Formula & Symmetry & Case & Method & Calculated band gap [eV] & experiment \\
\hline
Nb₃Ru & - & (010) thin film, around 9 Å thick, {110} surface in the parent cubic setting, substitutional Mo on the outermost Nb sites & HSE & 0.00 & - \\
Y₂IrNi(100) surface & P2₁/m & t_film = 15.6 Å & HSE12+SOC & 0.00 & - \\
YGeS & I4/mmm & (100) surface, 3.7 Å film & HSE & 0.00 & - \\
Ni2AuSn4 & R-3m & (10-11) surface, 7.2 Å film & r2SCAN+rVV10 & 0.00 & - \\
Ta₄Mo(100) surface & I4/m & t_film = 7.3 Å & r²SCAN & 0.00 & - \\
MgScAu₂Si₂ & P-6m2 & - & HSEsol+SOC & 0.00 & - \\
Ir2Cu3Al3 & P3m1 & (11-20) surface, 8.3 Å film & GGA-PBEsol & 0.00 & - \\
FeCo₄Ni(11-20) surface & P3m1 & t_film = 6.1 Å & HSE & 0.00 & - \\
Mg₂ZnHgSSe₃ & Pm & - & HSE & 1.89 & - \\
ordered NbW₀.₅Mo₀.₅(110) surface & P4/mmm & t_film = 9.0 Å & BEEF-vdW & 0.00 & - \\
Ru₂IrCo(11-20) surface & P-6m2 & t_film = 4.0 Å & HSE & 0.00 & - \\
Heusler TiPd₂Sn(110) surface & Fm-3m & t_film = 6.8 Å & HSE & 0.00 & - \\
Ca₃Ni₄In₄ & - & (001) thin film, thickness ≈ 8 Å, indices referred to the ordered cell, Tl substituted for the outermost In & HISS & 0.00 & - \\
MgZn3O4 & C2/m & (001) surface, 11.1 Å film & HSE & 3.30 & Mg0.25Zn0.75O (alloy, wurtzite, P63mc): band gap 3.8 eV (film, 300 K, optical absorption) \\
Ni₅AlSe₂ & I4/mmm & - & revTPSS & 0.00 & - \\
CaAu3Zn3 & - & (0001) film, about 10 Å thick (on the ordered crystal's own axes), with Ba for the outermost Ca & r²SCAN & 0.00 & - \\
AgBiF4 & I41md & (110) surface, 10.8 Å film & HISS+SOC & 4.86 & - \\
Nb₂W₆Mo₃(110) surface & C2/m & t_film = 4.4 Å & r²SCAN & 0.00 & - \\
SrRuGe₃ & I4mm & - & r²SCAN & 0.00 & - \\
Sr₂La₂O₅ & Cmce & - & r2SCAN+D3(BJ)-ATM & 3.93 & - \\
Cu5Sn & Cmmm & (100) surface, 3.8 Å film & GGA-PBEsol & 0.00 & bulk Cu5Sn (phase not stated): band gap 0 eV (metallic, no gap) \\
AgPbSeF(100) surface & P4/nmm & t_film = 6.1 Å & HSE & 1.17 & - \\
LaRhNiGa₂ & P4/nmm & - & LDA & 0.00 & - \\
MgScIr₂Ga₂ & - & (11-20) thin film, roughly 9 Å in thickness, outermost Ga sites occupied by Al & HISS & 0.00 & - \\